PET-OMAD-S (machine-learned potential) predicts that HfTiSiGe (Pmm2) has a lowest optical phonon frequency at Γ (imaginary shown as negative) of 18.35 cm^-1.
GGA-PBEsol predicts that Cr3Mn3Ir2 (P-6m2) (remark: doubtful: it includes the strain energy of another functional's geometry) has a formation energy of -0.08 eV/atom.
GGA-PBEsol predicts that Ni2SiO4 spinel (alternating spin-up and spin-down (001) planes) has a total magnetic moment per atom of 0.00 μ_B/atom.
r²SCAN predicts that LiAg3O2 (Pn-3m) (on the lattice of Na3LiO2) has a D(E) averaged from about 0.4 eV below to about 0.4 eV above EF of 0.464 states/eV per atom.
PET-OMAD-S (machine-learned potential) predicts that ScInN2 (P3m1) ((0001) in-plane biaxial strain of -3%) has a strain energy per atom of 19.88 meV/atom and an average of the two in-plane principal stresses (tension taken as positive) of -7.264 GPa.
LDA gives PbSiC2 (P-4m2) a formation energy of 0.79 eV/atom.
GGA-PBEsol gives LaAlO3 (P63/mmc) an average electronic part of the relative permittivity of 4.085, a long-wavelength index of refraction (isotropic average) of 2.021 and a refractive index difference ne − no of -0.050. Experimentally, LaAlO3 (R-3c) has a refractive index of 2 (at 1240 nm, spectroscopic ellipsometry). Experimentally, LaAlO3 (perovskite, R-3c) has an electronic permittivity of 4.51 (single crystal, FTIR reflectivity with factorized TO-LO fit).
GGA-PBE gives Rb2CdHfSe4 (P-6m2) (+1.5% biaxial strain in the (0001) plane, other dimensions held) a computed Eg of 0.00 eV.
GGA-PBEsol predicts that ThCN (C2/m) (+2% biaxial strain in the (100) plane) (remark: without LO-TO splitting) has a highest phonon wavenumber at q = 0 (without LO–TO splitting) of 1837 cm^-1.
PET-OMat-S (machine-learned potential) gives Au2PbP2 (Cmcm) ((010) in-plane biaxial strain of +1.5%) an atomic volume of 22.2 Å3/atom. Experiment gives unstrained Au2PbP2 (Cmcm) a volume of 20.64 Å³/atom (diffraction).
GGA-PBE gives GeSb2Se4 (I-4m2) a lowest optical phonon frequency at Γ (imaginary shown as negative) of -136.3 cm^-1.
HSE06@PBE gives AgLi3H8N4 (I-4) a computed Eg of 3.22 eV.
GGA-PBEsol gives Na3AsSe4 (P-42_1c) a formation energy of -0.68 eV/atom.
GGA-PBE predicts that zinc-blende ZnSe ((111) in-plane biaxial strain of +3%) has an atomic volume of 24.6 Å3/atom. In the lab, unstrained ZnSe (F-43m) shows a volume of 22.55 Å³/atom (diffraction).
r²SCAN predicts that Na2S (P6_3/mmc) has a computed Eg (direct) of 2.506 eV.
LDA gives SnSi3Ge4 (R3m) a D(E) averaged from about 0.2 eV below to about 0.2 eV above EF of 0.070 states/eV per atom.